crystal & symmetry & system & functional & result & experimental value \\
\hline
rhombohedral RbBe$_{2}$(BO$_{3}$)F$_{2}$ & R32 & - & r²SCAN & mean atomic volume 12.5 Å³/atom & volume 12.53 Å³/atom (293 K, diffraction) \\
trigonal Y$_{2}$CI$_{2}$ & P$\bar{3}$m1 & - & HSE06+D3 & enthalpy of formation -1.22 eV per atom & - \\
rhombohedral NaAl$_{2}$TaN$_{4}$ & R$\bar{3}$m & - & HSE06 & calculated minimum direct band gap 2.29 eV & - \\
tetragonal TlAlF$_{4}$ & I4/mcm & - & HSE06 & magnetic moment 0.00 μB/atom & - \\
tetragonal Be$_{2}$PtSe$_{3}$ & P4$_{2}$/mmc & - & r²SCAN & enthalpy of formation -0.72 eV per atom & - \\
tetragonal MoGaGe$_{2}$ & P4$_{2}$/mnm & - & r²SCAN & mean atomic volume 18.9 Å³/atom & - \\
trigonal ThNF & P$\bar{3}$m1 & - & r²SCAN & ion-clamped dielectric constant 4.74 & - \\
monoclinic CuTaN$_{2}$ & P2$_{1}$/m & - & PBEsol & magnetic moment 0.00 μB/atom & - \\
trigonal KAu$_{3}$S$_{2}$ & P$\bar{3}$m1 & element: K & a learned potential, harmonic, on a structure that the potential relaxed and DFT didn't & minimum optical mode frequency at Γ from a machine-learning force field (MLFF, imaginary modes negative) 44 cm⁻¹; MLIP highest zone-center phonon frequency without the non-analytical correction 353 cm⁻¹; phonon ω$_{min}$ over cell-doubling q (ML potential, < 0 if imaginary) 19 cm⁻¹; wavenumber of the largest imaginary mode from a machine-learned force field (written as negative, 0 if absent) 0 cm⁻¹; MLIP maximum phonon frequency 361 cm⁻¹; ⟨ω$_{ph}$⟩ (ML potential) 142 cm⁻¹ & - \\
orthorhombic TaPt$_{2}$ & Immm & - & anisotropic Eliashberg theory in PBEsol & T$_{c}$ (aniso. Eliashberg) 0.3 K & - \\
tetragonal HfSb$_{2}$ & P4/nmm & - & PBEsol & clean-limit coherence length 487 nm; λ⟨ω²⟩ 90 meV²; relative width of the superconducting gap distribution on the Fermi surface 57 %; clean-limit London penetration depth 56 nm; Allen–Dynes logarithmic average frequency 10.8 meV & - \\
trigonal CaSb$_{2}$O$_{6}$ & P321 & - & r²SCAN & enthalpy of formation -2.04 eV per atom & - \\
triclinic Rb$_{2}$CdCr$_{2}$O$_{8}$·2H$_{2}$O & P$\bar{1}$ & - & r²SCAN & electronic part of the relative permittivity at the r²SCAN level 2.94 & - \\
chalcopyrite AgGaSe$_{2}$ & - & - & r2SCAN+rVV10 & calculated energy gap 0.85 eV & band gap 1.7 eV (optical absorption edge) \\
monoclinic Na$_{2}$Ge$_{2}$O$_{5}$ & P2$_{1}$/c & temperature: 300 & r²SCAN & lattice thermal conductivity κ$_{L}$ in the c direction at 300 K from the phonon BTE with the r2SCAN functional 1.63 W/(m K) & - \\
tetragonal RbPt$_{2}$B & P4/mmm & - & PBEsol & mean atomic volume 23.0 Å³/atom & - \\